Relaxed structures from a DFT study of Pt on Ce's site in CeO2 (Fm-3m)

They can include metastable forms and reference structures, such as a clean host or a free molecule. Learned potentials proposed many of the starting structures, and made any amorphous part.

A periodic cell (Ce19O40Pt, charge +2), relaxed in HSE06 with forces of up to 0.16 eV/Å left:
60
Lattice="-2.7188 5.4377 8.1565 8.1565 5.4377 2.7188 -8.1565 5.4377 -2.7188" pbc="T T T"
O -4.142 4.132 -1.311
O -4.225 6.833 -1.34
O -7.135 6.643 -1.226
O -1.264 1.265 -0.146
Ce -2.888 2.929 -0.019
Ce -0.011 5.412 0.019
Ce -5.486 5.503 0.035
Ce -2.66 8.22 0.03
Pt 0.072 10.782 0.248
O 1.344 9.485 1.12
O -1.365 4.004 1.366
O 1.439 4.035 1.407
O -4.122 4.162 1.419
O -6.767 6.841 1.426
O 1.338 6.763 1.365
O 4.022 6.813 1.397
O -4.048 6.85 1.367
O -1.351 6.866 1.427
O -4.032 9.553 1.376
O -1.215 9.794 1.47
Ce 2.772 5.483 2.723
Ce 0.057 8.152 2.729
Ce 0.063 2.848 2.838
Ce -2.718 5.484 2.761
Ce -5.4 8.16 2.751
Ce -2.783 10.85 2.825
O -9.189 9.142 3.78
O -1.365 12.295 3.896
O -1.387 4.184 4.018
O 1.348 9.54 3.998
O 1.37 4.106 4.12
O -4.056 6.791 4.085
O 1.488 6.833 4.068
O 4.264 6.879 4.14
O -6.662 9.538 4.142
O -4.006 9.503 4.101
O -1.351 9.545 4.14
O -4.127 12.208 4.121
O -1.293 6.872 4.191
Ce -2.665 8.194 5.418
Ce 0.008 10.851 5.427
Ce -0.004 5.393 5.513
Ce 2.726 8.151 5.469
Ce -5.46 10.922 5.46
Ce -2.689 13.624 5.48
O -4.198 6.922 6.633
O 1.294 6.827 6.802
O -1.373 9.323 6.835
O 1.325 9.512 6.758
O -4.112 9.64 6.821
O -1.421 12.023 6.755
O 1.368 12.196 6.817
O -4.156 12.35 6.842
O 4.037 9.496 6.905
O -1.445 6.407 7.068
Ce 2.663 10.832 8.117
Ce 0.005 13.543 8.108
Ce -0.05 8.083 8.168
O 1.507 9.516 9.5
O 4.453 9.616 9.766

A periodic cell (Ce19O40Pt, charge +1, net moment 1 μB), relaxed in HSE06 with forces of up to 0.15 eV/Å left:
60
Lattice="-2.7188 5.4377 8.1565 8.1565 5.4377 2.7188 -8.1565 5.4377 -2.7188" pbc="T T T"
O -6.9 6.642 -1.784
O -4.219 4.051 -1.328
O -4.161 6.78 -1.311
Ce -2.689 2.665 0.007
Ce -5.445 5.411 -0.012
Ce -2.76 8.107 0.065
O -6.783 6.803 1.225
O 1 9.581 1.25
O -1.333 6.571 1.292
O 1.443 6.815 1.34
O -4.219 9.524 1.317
O -1.347 3.853 1.388
O 1.401 4.022 1.398
O -4.039 4.071 1.393
O -4.088 6.778 1.42
O -1.715 9.1 1.704
Ce 0.007 2.727 2.738
Ce -2.728 5.417 2.745
Ce 2.725 5.412 2.709
Ce -0.041 8.135 2.707
Ce -5.457 8.172 2.733
Ce -2.731 10.791 2.731
O 6.879 6.352 3.942
O -1.401 6.773 3.953
O 1.412 9.514 4
O -1.341 12.257 4.026
O -1.368 4.057 4.126
O 1.306 4.066 4.076
O 1.387 6.788 4.085
O 4.138 6.808 4.064
O -6.849 9.505 4.086
O -4.095 9.525 4.065
O -4.015 12.247 4.075
O -4.121 6.798 4.15
O -1.308 9.541 4.197
O -9.587 9.961 4.208
Ce 0.023 5.524 5.419
Ce 2.748 8.141 5.418
Ce -2.668 8.178 5.443
Ce -5.434 10.9 5.441
Ce 0.02 10.896 5.406
Ce -2.717 13.588 5.414
O -0.994 7.212 6.446
O 1.379 9.535 6.731
O 1.511 6.789 6.833
O -4.152 9.497 6.811
O 1.331 12.242 6.758
O -4.109 12.289 6.753
O -1.363 12.46 6.763
O -3.71 6.732 6.901
O 4.075 9.51 6.925
O -1.375 9.742 6.859
Ce 0.052 8.204 8.084
Ce -0.02 13.647 8.144
Pt -2.713 5.438 8.152
Ce -2.714 10.875 8.154
Ce 2.737 10.901 8.163
O 1.452 9.532 9.461
O 1.511 12.261 9.478
O 4.19 9.67 9.935

A periodic cell (Ce19O40Pt), relaxed in HSE06 with forces of up to 0.17 eV/Å left:
60
Lattice="-2.7188 5.4377 8.1565 8.1565 5.4377 2.7188 -8.1565 5.4377 -2.7188" pbc="T T T"
O -6.894 6.716 -1.683
O -4.227 4.063 -1.338
O -4.144 6.788 -1.315
Pt 0.001 0 0.001
Ce -2.686 2.653 0.019
Ce -5.468 5.42 -0.033
Ce 0.002 5.439 0
Ce -2.742 8.135 0.057
O -6.778 6.792 1.242
O -1.327 6.589 1.294
O -4.21 9.533 1.322
O 1.028 9.594 1.253
O -1.345 3.872 1.377
O -4.044 4.071 1.399
O 1.394 4.052 1.398
O -4.081 6.789 1.416
O 1.435 6.831 1.356
O -1.7 9.129 1.7
Ce 0.004 2.676 2.704
Ce -2.733 5.411 2.736
Ce 2.718 5.411 2.725
Ce -0.044 8.147 2.716
Ce -5.463 8.167 2.722
Ce -2.72 10.821 2.739
O 6.872 6.433 3.993
O -1.406 6.774 3.953
O 1.402 9.509 4.006
O -1.334 12.248 4.045
O -1.383 4.066 4.112
O 1.313 4.06 4.077
O 1.377 6.786 4.095
O 4.122 6.808 4.076
O -6.838 9.507 4.082
O -4.094 9.528 4.063
O -4.029 12.255 4.082
O -4.119 6.805 4.153
O -1.31 9.541 4.205
O -9.589 9.883 4.164
Ce 0.002 5.493 5.42
Ce 2.746 8.147 5.435
Ce -2.673 8.168 5.442
Ce -5.434 10.904 5.432
Ce 0.017 10.904 5.421
Ce -2.72 13.639 5.455
O -1.017 7.186 6.458
O 1.364 9.525 6.742
O 1.493 6.782 6.836
O -4.152 9.483 6.802
O 1.327 12.245 6.759
O -4.11 12.263 6.76
O -1.371 12.442 6.781
O -3.746 6.721 6.906
O 4.061 9.522 6.916
O -1.389 9.725 6.864
Ce 0.024 8.18 8.101
Ce -0.032 13.663 8.139
Ce 2.75 10.895 8.191
O 1.427 9.526 9.473
O 1.51 12.251 9.495
O 4.176 9.599 9.84

A periodic cell (Ce19O40Pt, charge -1, net moment 1 μB), relaxed in HSE06 with forces of up to 0.14 eV/Å left:
60
Lattice="-2.7188 5.4377 8.1565 8.1565 5.4377 2.7188 -8.1565 5.4377 -2.7188" pbc="T T T"
O -6.658 6.938 -1.211
Ce -2.788 2.802 -0.007
Ce -5.502 5.438 -0.028
Ce -2.788 8.075 -0.007
O -1.391 4.073 1.335
O -1.39 6.804 1.335
O -4.098 4.077 1.357
O 1.332 4.115 1.354
O 4.054 4.064 1.363
O -6.816 6.794 1.42
O -4.098 6.799 1.357
O 1.332 6.76 1.354
O 4.054 6.812 1.363
O -4.091 9.507 1.375
O -1.352 9.508 1.367
O 1.499 9.375 1.508
Ce 0.071 2.726 2.709
Ce -2.711 5.439 2.722
Ce 2.724 5.438 2.711
Pt 6.934 5.438 2.717
Ce 0.071 8.15 2.71
Ce -5.442 8.164 2.733
Ce -2.778 10.876 2.788
O -9.359 9.384 3.93
O -1.371 4.09 4.022
O -1.37 6.787 4.022
O 1.369 4.072 4.074
O -4.098 6.795 4.087
O 1.369 6.804 4.074
O 4.066 6.806 4.095
O 6.804 6.808 4.084
O -6.729 9.523 4.091
O -4.042 9.522 4.076
O -1.355 9.515 4.07
O 1.34 9.519 4.139
O -4.041 12.231 4.075
O -1.354 12.237 4.07
Ce -2.632 8.141 5.439
Ce -5.412 10.876 5.436
Ce -0.013 10.875 5.441
Ce -2.632 13.61 5.439
Ce -0.021 5.438 5.468
Ce 2.714 8.15 5.452
O -1.202 6.93 6.648
O -4.074 6.803 6.785
O 1.427 6.791 6.811
O -6.753 9.538 6.795
O -4.075 9.5 6.791
O -1.375 9.545 6.798
O 1.35 9.522 6.812
O 4.057 9.52 6.806
O -6.753 12.214 6.795
O -1.375 12.207 6.797
O 1.35 12.228 6.812
O -4.075 12.251 6.792
Ce -2.73 10.876 8.148
Ce 2.639 10.876 8.09
Ce -0.044 8.114 8.158
Ce -0.044 13.637 8.158
O 4.083 9.511 9.503

A periodic cell (Ce19O40Pt, charge -2), relaxed in HSE06:
60
Lattice="-2.7188 5.4377 8.1565 8.1565 5.4377 2.7188 -8.1565 5.4377 -2.7188" pbc="T T T"
O -6.651 6.933 -1.211
Ce -2.755 2.761 -0.009
Ce -5.479 5.438 -0.031
Ce -0.011 5.438 -0.004
Ce -2.755 8.115 -0.009
O -4.09 4.073 1.345
O -1.384 4.085 1.334
O -4.09 6.803 1.346
O -1.383 6.793 1.333
O 1.329 4.111 1.359
O 4.035 4.066 1.365
O -6.809 6.79 1.418
O 1.329 6.765 1.359
O 4.035 6.811 1.364
O -4.11 9.509 1.375
O -1.382 9.471 1.411
O 1.506 9.379 1.508
Ce 0.052 2.714 2.705
Ce -2.715 5.438 2.706
Ce 2.721 5.438 2.716
Pt 6.846 5.438 2.719
Ce -5.437 8.16 2.728
Ce 0.052 8.162 2.705
Ce -2.745 10.876 2.755
O -9.359 9.386 3.929
O -1.376 4.09 4.021
O -1.375 6.787 4.021
O 1.358 4.07 4.077
O -4.091 6.794 4.062
O 1.359 6.806 4.076
O 4.046 6.805 4.094
O 6.775 6.846 4.128
O -6.725 9.525 4.086
O -4.037 9.518 4.072
O -1.345 9.517 4.097
O 1.347 9.523 4.137
O -4.037 12.234 4.072
O -1.344 12.235 4.098
Ce -2.649 8.137 5.447
Ce 2.719 8.155 5.448
Ce -5.403 10.876 5.437
Ce -2.649 13.615 5.447
Ce -0.021 5.438 5.464
Ce -0.003 10.875 5.453
O -1.202 6.928 6.648
O -4.104 6.84 6.744
O 1.431 6.789 6.805
O -6.742 9.533 6.786
O -4.062 9.514 6.789
O -1.366 9.543 6.813
O 1.358 9.519 6.818
O 4.065 9.521 6.782
O -6.742 12.219 6.786
O -4.063 12.237 6.789
O -1.365 12.208 6.812
O 1.358 12.232 6.818
Ce 2.675 10.876 8.126
Ce -0.034 8.113 8.161
Ce -0.034 13.638 8.161
O 4.052 9.473 9.463

A periodic cell (Ce19O40Pt, charge +4), relaxed in HSE06 with forces of up to 0.13 eV/Å left:
60
Lattice="-2.7188 5.4377 8.1565 8.1565 5.4377 2.7188 -8.1565 5.4377 -2.7188" pbc="T T T"
O -4.203 4.144 -1.292
O -4.216 6.855 -1.317
O -7.18 6.629 -1.196
O -1.185 1.199 -0.08
Ce -2.92 2.969 -0.02
Ce -0.012 5.411 0.019
Ce -2.707 8.174 0.043
Ce -5.473 5.544 0.08
Pt 0.096 10.751 0.277
O 1.313 9.525 0.988
O -1.358 3.981 1.339
O 1.459 4.064 1.404
O -4.128 4.177 1.435
O -1.359 6.844 1.442
O 1.351 6.814 1.359
O -6.769 6.855 1.42
O -4.058 6.855 1.38
O -4.033 9.559 1.355
O -1.194 9.815 1.511
Ce 2.782 5.497 2.711
Ce -5.407 8.185 2.739
Ce 0.062 2.866 2.838
Ce -2.718 5.485 2.778
Ce 0.027 8.107 2.774
Ce -2.801 10.868 2.813
O -9.168 9.09 3.741
O -1.377 12.3 3.907
O -1.387 4.19 4
O 1.333 9.537 3.96
O 1.374 4.117 4.12
O -4.071 6.811 4.129
O 1.475 6.83 4.069
O 4.26 6.884 4.099
O -6.662 9.537 4.145
O -4.02 9.527 4.081
O -1.377 9.545 4.139
O -4.136 12.222 4.102
O -1.298 6.876 4.216
Ce -2.696 8.248 5.369
Ce -0.006 10.851 5.392
Ce -2.659 13.586 5.433
Ce 0.01 5.372 5.509
Ce 2.715 8.146 5.463
Ce -5.478 10.939 5.459
O 1.312 9.517 6.739
O -1.418 11.983 6.745
O 1.278 6.835 6.814
O -4.12 6.868 6.779
O -1.407 9.273 6.842
O -4.156 9.631 6.793
O 1.365 12.192 6.777
O -4.146 12.381 6.84
O 4.035 9.504 6.93
O -1.445 6.29 7.158
O -3.582 15.086 7.157
Ce 2.623 10.84 8.043
Ce 0.044 13.503 8.057
Ce -0.016 8.129 8.177
O 1.542 9.524 9.479
O 1.354 12.256 9.497

A periodic cell (Ce19O40Pt, charge +4, net moment 2 μB), relaxed in HSE06 with forces of up to 0.54 eV/Å left:
60
Lattice="-2.7188 5.4377 8.1565 8.1565 5.4377 2.7188 -8.1565 5.4377 -2.7188" pbc="T T T"
O -4.164 4.145 -1.284
O -4.223 6.839 -1.303
O -7.152 6.629 -1.188
O -1.166 1.251 -0.105
Ce -2.921 2.976 -0.01
Ce -0.018 5.42 0.02
Ce -5.499 5.493 0.074
Ce -2.794 8.114 0.068
Pt 0.137 10.788 0.291
O 1.353 9.519 1.101
O -1.362 3.979 1.343
O 4.046 6.822 1.35
O 1.452 4.052 1.395
O -4.131 4.155 1.447
O -6.777 6.843 1.42
O -4.072 6.841 1.387
O 1.329 6.785 1.356
O -4.054 9.535 1.359
O -1.384 6.831 1.452
O -1.185 9.809 1.488
Ce 2.77 5.491 2.707
Ce 0.032 8.116 2.749
Ce 0.071 2.865 2.825
Ce -2.723 5.474 2.798
Ce -5.431 8.18 2.753
Ce -2.791 10.846 2.778
O -9.16 9.089 3.726
O -1.373 12.291 3.878
O -1.378 4.173 3.994
O 1.328 9.524 3.992
O 1.367 4.11 4.122
O -4.091 6.806 4.127
O 1.482 6.82 4.068
O 4.265 6.873 4.093
O -4.018 9.521 4.072
O -1.38 9.543 4.122
O -4.108 12.2 4.094
O -1.315 6.867 4.22
O -6.663 9.556 4.155
Ce -2.691 8.252 5.357
Ce -0.013 10.854 5.387
Ce -2.632 13.542 5.385
Ce 0.013 5.381 5.517
Ce 2.714 8.14 5.467
Ce -5.468 10.938 5.457
O 1.304 9.534 6.742
O -1.438 11.984 6.723
O 1.312 6.844 6.812
O -4.153 6.876 6.757
O -1.401 9.28 6.824
O -4.14 9.656 6.795
O 1.337 12.21 6.785
O -4.15 12.456 6.848
O 4.036 9.5 6.958
O -3.465 15.18 7.115
O -1.38 6.333 7.165
Ce 2.577 10.851 8.031
Ce 0.005 13.544 8.092
Ce -0.026 8.115 8.162
O 1.538 9.512 9.486

A periodic cell (Ce19O40Pt, charge +6), relaxed in HSE06 with forces of up to 0.23 eV/Å left:
60
Lattice="-2.7188 5.4377 8.1565 8.1565 5.4377 2.7188 -8.1565 5.4377 -2.7188" pbc="T T T"
O -4.122 4.062 -1.293
O -4.305 6.801 -1.302
Ce -2.808 2.83 0.006
Ce -0.023 5.432 -0.002
Ce -2.895 7.995 0.042
Ce -5.399 5.369 0.148
Pt -0.019 10.511 0.338
O -1.282 9.298 1.079
O -6.826 6.805 1.172
O 1.428 3.984 1.339
O 1.337 6.808 1.345
O -4.071 9.498 1.346
O -1.369 3.936 1.406
O -4.089 4.09 1.449
O -1.393 6.659 1.417
O -4.108 6.771 1.429
O 1.278 9.671 1.502
Ce 2.781 5.431 2.683
Ce -5.467 8.19 2.705
Ce -2.77 10.864 2.701
Ce -0.028 2.819 2.806
Ce -2.708 5.443 2.813
Ce 0.01 8.056 2.78
O -1.423 9.535 3.948
O 4.229 6.799 4.037
O -4.095 12.197 4.042
O -1.423 12.271 4.032
O 1.385 4.101 4.077
O -4.09 6.837 4.091
O -1.318 6.839 4.143
O 1.434 6.761 4.07
O -4.163 9.544 4.059
O 1.345 9.465 4.124
O -6.977 9.563 4.098
O -1.32 4.092 4.187
O 7.326 6.399 4.18
Ce -2.761 8.303 5.337
Ce 0.107 5.465 5.367
Ce -5.524 10.903 5.443
Ce -0.052 10.897 5.359
Ce -2.744 13.482 5.355
Ce 2.73 8.15 5.461
O -1.391 6.791 6.731
O -1.384 9.558 6.71
O 1.307 12.298 6.698
O 1.365 6.864 6.802
O -4.129 9.599 6.789
O 1.341 9.606 6.751
O -1.403 12.262 6.761
O -4.207 12.386 6.779
O -4.079 6.956 6.853
O 4.058 9.511 6.971
O -1.904 14.907 7.136
Ce 2.598 10.99 8.002
O -1.435 6.451 8.063
Ce 0.124 8.333 8.089
Ce -0.048 13.564 8.165
O 1.299 12.258 9.438
O 1.513 9.51 9.454
O 4.081 11.041 9.878

A periodic cell (Ce19O40Pt, charge +6, net moment 2 μB), relaxed in HSE06:
60
Lattice="-2.7188 5.4377 8.1565 8.1565 5.4377 2.7188 -8.1565 5.4377 -2.7188" pbc="T T T"
O -4.135 4.089 -1.309
O -4.32 6.821 -1.307
Ce -2.837 2.848 -0.035
Ce -2.866 7.999 0.07
Ce -5.41 5.374 0.152
Pt -0.025 10.485 0.344
O -1.304 9.241 1.102
O -6.832 6.811 1.159
O 1.441 3.99 1.334
O 1.323 6.804 1.334
O -1.37 3.884 1.388
O -4.096 4.099 1.439
O -1.4 6.607 1.444
O -4.114 6.773 1.432
O -4.093 9.509 1.351
O 1.29 9.637 1.491
O -0.816 11.747 1.53
Ce 2.793 5.454 2.672
Ce -5.479 8.183 2.695
Ce -2.806 10.867 2.706
Ce -0.04 2.823 2.807
Ce -2.713 5.436 2.821
Ce -0.007 8.058 2.761
O -1.447 9.543 3.946
O 4.237 6.814 4.024
O -4.117 12.207 4.047
O -1.43 12.285 4.036
O 1.38 4.107 4.062
O 1.447 6.758 4.055
O -4.085 6.857 4.094
O 1.329 9.465 4.124
O -6.978 9.579 4.08
O -4.182 9.552 4.061
O -1.305 4.104 4.166
O -1.311 6.846 4.184
Ce 0.142 5.448 5.331
Ce -2.78 8.334 5.306
Ce -5.538 10.926 5.444
Ce -0.058 10.892 5.351
Ce -2.733 13.496 5.394
Ce 2.734 8.163 5.462
O -1.375 9.5 6.707
O 1.307 12.313 6.685
O -1.353 6.784 6.834
O 1.351 6.89 6.794
O -4.131 9.613 6.772
O 1.362 9.633 6.759
O -1.396 12.182 6.751
O -4.209 12.392 6.79
O -4.045 6.977 6.874
O 4.074 9.523 6.97
O -1.884 14.813 7.106
Ce 2.62 11.021 8.001
O -1.454 6.458 8.077
Ce 0.181 8.387 8.116
Ce -2.735 10.849 8.148
Ce -0.101 13.577 8.135
O 1.3 12.275 9.424
O 1.544 9.538 9.461
O 4.104 11.043 9.871

A periodic cell (Ce19O40Pt, charge +6, net moment 2 μB), relaxed in DD-RSH-CAM:
60
Lattice="-2.7188 5.4377 8.1565 8.1565 5.4377 2.7188 -8.1565 5.4377 -2.7188" pbc="T T T"
O -4.121 4.087 -1.309
O -4.324 6.809 -1.316
Ce -2.847 2.866 -0.046
Ce -2.868 7.996 0.079
Ce -5.423 5.367 0.15
Pt -0.01 10.462 0.317
O -1.281 9.212 1.073
O -6.838 6.807 1.154
O 1.435 4.005 1.338
O 1.317 6.805 1.34
O -1.375 3.847 1.384
O -4.111 4.125 1.438
O -1.408 6.582 1.437
O -4.122 6.797 1.435
O -4.093 9.531 1.36
O 1.319 9.617 1.48
O -0.774 11.716 1.547
Ce 2.803 5.462 2.667
Ce -0.005 8.068 2.743
Ce -5.482 8.181 2.7
Ce -2.865 10.866 2.741
Ce -0.037 2.872 2.841
Ce -2.719 5.448 2.824
O -1.462 9.562 3.945
O 4.242 6.834 4.03
O -4.125 12.188 4.046
O -1.428 12.303 4.034
O 1.379 4.106 4.073
O -4.083 6.839 4.094
O 1.458 6.755 4.056
O -4.186 9.533 4.065
O 1.317 9.462 4.129
O -6.978 9.596 4.083
O -1.299 4.129 4.16
O -1.312 6.866 4.175
Ce 0.163 5.47 5.32
Ce -2.777 8.332 5.308
Ce -0.065 10.884 5.353
Ce -2.729 13.49 5.397
Ce 2.728 8.178 5.467
Ce -5.55 10.929 5.453
O -1.364 9.478 6.706
O 1.313 12.315 6.684
O -1.341 6.773 6.82
O 1.349 6.901 6.79
O -4.122 9.629 6.768
O 1.365 9.638 6.774
O -1.395 12.155 6.76
O -4.215 12.406 6.781
O -4.049 7.001 6.891
O 4.068 9.505 6.97
O -1.871 14.775 7.097
O -1.452 6.45 8.047
Ce 2.622 11.024 8.015
Ce 0.188 8.389 8.124
Ce -2.734 10.845 8.149
Ce -0.108 13.573 8.132
O 1.292 12.264 9.431
O 1.537 9.526 9.467
O 4.101 11.055 9.856

A periodic cell (Ce19O40Pt, charge +5, net moment 3 μB), relaxed in DD-RSH-CAM with forces of up to 0.11 eV/Å left:
60
Lattice="-2.7188 5.4377 8.1565 8.1565 5.4377 2.7188 -8.1565 5.4377 -2.7188" pbc="T T T"
O -4.069 4.077 -1.328
O -4.253 6.838 -1.267
Ce -2.73 2.813 0.04
Ce 0.022 5.447 0.017
Ce -5.371 5.385 0.129
Ce -2.789 8.043 0.088
Pt -0.121 10.792 0.36
O -6.776 6.863 1.18
O -1.375 9.51 1.196
O -4.058 4.076 1.341
O 1.386 4.002 1.366
O -1.319 6.812 1.365
O 1.447 6.843 1.372
O -4.054 9.482 1.356
O -1.375 4.091 1.457
O -4.052 6.776 1.519
O 1.21 9.847 1.508
Ce 2.8 5.434 2.69
Ce -5.425 8.207 2.714
Ce 0.038 8.172 2.708
Ce -2.712 10.901 2.686
Ce -2.662 5.472 2.809
Ce -0.04 2.856 2.855
O 4.222 6.797 4.034
O -1.378 9.549 3.983
O -4.067 12.253 4.049
O 1.44 4.156 4.094
O 1.449 6.823 4.069
O -1.273 6.859 4.066
O -6.956 9.535 4.084
O 1.378 9.524 4.144
O -4.131 9.58 4.066
O -1.385 12.252 4.136
O -1.286 4.096 4.265
O 7.178 6.66 4.296
O -4.042 6.865 4.283
Ce 0.181 5.545 5.34
Ce -2.667 8.342 5.313
Ce 2.772 8.183 5.432
Ce -5.508 10.882 5.444
Ce 0.009 10.936 5.378
Ce -2.768 13.464 5.363
O -1.384 6.823 6.631
O 4.125 9.557 6.732
O -1.304 9.658 6.737
O 1.365 12.259 6.71
O 1.405 6.839 6.82
O -4.027 9.28 6.832
O 1.422 9.573 6.789
O -4.15 12.041 6.792
O -1.371 12.402 6.832
O -2.05 15.047 7.205
O -4.039 6.232 7.285
O -1.496 6.683 8.022
Ce 2.712 10.893 8.034
Ce 0.146 8.346 8.117
Ce 0.104 13.519 8.176
O 3.83 9.247 9.323
O 1.486 12.279 9.429
O 1.37 9.56 9.478

A periodic cell (Ce19O40Pt, charge +4, net moment 2 μB), relaxed in DD-RSH-CAM:
60
Lattice="-2.7188 5.4377 8.1565 8.1565 5.4377 2.7188 -8.1565 5.4377 -2.7188" pbc="T T T"
O -4.161 4.135 -1.308
O -4.202 6.848 -1.323
O -7.211 6.598 -1.119
O -1.264 1.225 -0.11
Ce -2.87 2.937 -0.038
Ce -0.01 5.426 0.006
Ce -5.502 5.474 0.06
Ce -2.783 8.099 0.061
Pt 0.073 10.752 0.367
O 1.332 9.485 1.201
O -1.335 3.976 1.322
O -4.082 6.832 1.347
O 1.335 6.794 1.344
O -4.067 9.541 1.345
O -4.105 4.145 1.439
O 1.491 4.076 1.397
O -6.782 6.824 1.448
O 4.057 6.828 1.358
O -1.389 6.823 1.468
O -1.229 9.791 1.526
Ce 2.792 5.514 2.699
Ce -5.431 8.173 2.725
Ce 0.071 2.853 2.792
Ce -2.721 5.469 2.784
Ce 0.04 8.12 2.758
Ce -2.815 10.855 2.775
O -9.179 9.12 3.738
O -1.399 12.314 3.875
O -1.363 4.174 3.976
O 1.346 9.507 4.012
O 1.359 4.093 4.102
O -4.083 6.829 4.059
O 1.487 6.8 4.055
O 4.248 6.878 4.108
O -4.028 9.541 4.059
O -6.665 9.577 4.122
O -1.378 9.571 4.138
O -4.159 12.223 4.093
O -1.301 6.863 4.277
Ce -2.733 8.305 5.344
Ce 0.062 5.347 5.425
Ce -0.005 10.868 5.378
Ce -2.627 13.551 5.367
Ce 2.729 8.148 5.452
Ce -5.496 10.949 5.452
O -4.066 6.828 6.653
O 1.322 9.567 6.747
O -1.418 11.98 6.712
O 1.236 6.86 6.796
O -4.142 9.667 6.767
O 1.352 12.246 6.806
O -1.406 9.244 6.851
O -4.123 12.434 6.854
O 4.062 9.521 6.97
O -3.52 15.049 7.223
O -1.427 6.211 7.304
Ce 2.618 10.94 8.028
Ce -0.01 13.571 8.102
Ce 0.093 8.259 8.176
O 1.564 9.528 9.458

A periodic cell (Ce19O40Pt, charge +3, net moment 1 μB), relaxed in DD-RSH-CAM with forces of up to 0.26 eV/Å left:
60
Lattice="-2.7188 5.4377 8.1565 8.1565 5.4377 2.7188 -8.1565 5.4377 -2.7188" pbc="T T T"
O -4.213 4.109 -1.282
O -4.207 6.824 -1.341
O -7.156 6.652 -1.207
O -1.233 1.231 -0.15
Ce -2.904 2.943 -0.018
Ce -0.011 5.418 0.016
Ce -2.673 8.209 0.031
Ce -5.462 5.546 0.089
Pt 0.071 10.781 0.254
O 1.293 9.533 0.971
O -4.069 6.863 1.344
O -1.349 3.97 1.351
O 1.458 4.08 1.407
O -4.106 4.183 1.438
O -6.772 6.836 1.446
O -1.37 6.835 1.45
O 1.337 6.832 1.362
O 4.043 6.791 1.385
O -4.051 9.567 1.37
O -1.218 9.809 1.485
Ce 2.779 5.493 2.715
Ce -5.4 8.174 2.746
Ce 0.06 2.866 2.849
Ce -2.716 5.475 2.777
Ce 0.038 8.11 2.78
Ce -2.8 10.857 2.828
O -9.152 9.095 3.738
O -1.381 12.312 3.899
O -1.393 4.203 4.01
O 1.351 9.528 3.953
O 1.355 4.093 4.13
O -4.046 6.794 4.074
O 1.496 6.817 4.066
O 4.274 6.895 4.134
O -3.996 9.506 4.093
O -1.355 9.556 4.15
O -4.157 12.198 4.117
O -1.272 6.893 4.214
O -6.644 9.538 4.157
Ce -2.683 8.222 5.392
Ce 0.004 10.853 5.4
Ce 0 5.377 5.535
Ce 2.725 8.138 5.471
Ce -5.478 10.93 5.473
Ce -2.681 13.615 5.48
O -4.169 6.909 6.673
O 1.307 9.52 6.737
O 1.281 6.842 6.8
O -1.412 9.287 6.848
O -4.156 9.651 6.814
O -1.398 11.987 6.755
O 1.388 12.197 6.817
O -4.14 12.372 6.85
O 4.025 9.483 6.932
O -1.432 6.352 7.113
O -3.649 15.061 7.083
Ce 2.656 10.837 8.084
Ce 0.037 13.504 8.074
Ce -0.031 8.107 8.164
O 1.542 9.499 9.479

A periodic cell (Ce19O40Pt, charge +2), relaxed in DD-RSH-CAM with forces of up to 0.28 eV/Å left:
60
Lattice="-2.7188 5.4377 8.1565 8.1565 5.4377 2.7188 -8.1565 5.4377 -2.7188" pbc="T T T"
O -4.22 6.81 -1.359
O -4.157 4.106 -1.296
O -7.14 6.656 -1.216
O -1.267 1.271 -0.185
Ce -2.88 2.924 -0.013
Ce -0.01 5.414 0.012
Ce -5.49 5.505 0.039
Ce -2.666 8.218 0.032
Pt 0.06 10.795 0.254
O 1.334 9.501 1.125
O -4.063 6.859 1.335
O -1.347 3.983 1.363
O 1.455 4.058 1.408
O -4.105 4.169 1.425
O -6.775 6.826 1.444
O -1.361 6.846 1.44
O 1.337 6.788 1.357
O 4.024 6.798 1.409
O -4.055 9.562 1.381
O -1.227 9.792 1.468
Ce 2.778 5.485 2.718
Ce -5.402 8.151 2.747
Ce 0.068 8.151 2.728
Ce -2.718 5.483 2.761
Ce -2.792 10.848 2.835
Ce 0.061 2.856 2.85
O -9.173 9.13 3.769
O -1.376 12.312 3.888
O -1.399 4.2 4.02
O 1.36 9.526 3.99
O 1.35 4.088 4.129
O -4.047 6.786 4.05
O 1.51 6.822 4.052
O -3.993 9.495 4.099
O -1.342 9.562 4.145
O -4.15 12.194 4.126
O -1.276 6.887 4.207
O 4.284 6.888 4.152
O -6.649 9.545 4.151
Ce -2.662 8.197 5.401
Ce 0.01 10.855 5.421
Ce -0.008 5.391 5.529
Ce 2.728 8.14 5.468
Ce -5.47 10.92 5.469
Ce -2.697 13.632 5.494
O -4.188 6.917 6.603
O 1.307 9.518 6.748
O 1.288 6.84 6.787
O -1.399 9.312 6.84
O -4.13 9.651 6.819
O -1.413 12.011 6.752
O 1.378 12.205 6.835
O 4.021 9.485 6.922
O -4.15 12.361 6.851
O -1.425 6.404 7.089
Ce 2.657 10.838 8.105
Ce 0.002 13.553 8.12
Ce -0.05 8.082 8.162
O 1.533 9.501 9.492
O 4.469 9.609 9.772
